[DFT (PBEsol)] UAsS (P4/nmm, #129): net spin moment = 0.73 μB per atom; vs observed: saturation moment per atom 0.39 μB (4.2 K, spontaneous moment from easy-axis magnetisation)
[HSE12s] MoRuAl (I4mm, #107), (110) surface, 6.2 Å thick layer: E_vac − EF = 4.50 eV
[HSE06+D3] silicon diselenide (SiSe2) (P21/c, #14), point defect Te_Se (site 3 of 4), sublattice concentration 1/32 (remark: doubtful: the cell isn't fully relaxed): calculated largest energy gap near the Fermi level = 3.210 eV, calculated HOMO-LUMO gap = 3.210 eV; vs observed: undoped SiSe2 (phase not stated): band gap 2.4 eV
[r2SCAN meta-GGA] CoCr2Se4 (C2/m): lattice constant a = 12.80 Å, cell length b = 3.659 Å, c = 6.316 Å, crystal density = 6.134 g/cm^3, mean nearest-neighbour distance = 2.498 Å, β (conventional cell) = 118.8 °
[DFT (PBEsol)] Au5Cu4Ge (P4/mmm, #123), (101) surface, 6.1 Å thick layer: surface energy γ = 1.22 J/m^2
[r2SCAN meta-GGA] niobium diphosphide (NbP2) (C2/m, #12): lattice constant a = 8.866 Å, cell length b = 3.292 Å, c = 7.548 Å, crystal density = 5.342 g/cm^3, mean nearest-neighbour distance = 2.458 Å, β (conventional cell) = 119.1 °; vs observed: density 5.392 g/cm³ (X-ray)
[r2SCAN meta-GGA] InGaAl10N10As2 (P1, #1): electronic density of states near the Fermi level (within about 0.4 eV) = 0.031 states/eV per atom, GaAl5N5As–InAl5N5As mixing energy (Cm endmembers as reference) = -0.106 meV/atom
[r2SCAN+SOC] La2Os4GaCu3C2 (I4mm, #107): electronic density of states near the Fermi level (within about 0.4 eV) = 0.548 states/eV per atom